Computed values

tetragonal Sc5Co4Cu in P4/mmm by hybrid DFT (HSE06) -> volume per atom 15.4 Å^3/atom
Mn2Al3 in I4/mmm by PBEsol+DMFT -> largest screened d-shell local moment in the paramagnetic phase 1.390 μB, instantaneous d-shell moment (maximum over sites) 2.261 μB, mass enhancement factor 2.737
rhombohedral CdZn5Se6 in R3m, in the CdZn5S6 lattice by DD-RSH-CAM -> calculated energy band gap 2.92 eV [experimental value: unstrained CdZn5Se6 (alloy, F-43m): band gap 2.43 eV (295 K, free-exciton photoluminescence)]
K2GaH5 in P4/mmm by DFT-PBEsol -> volume per atom 14.9 Å^3/atom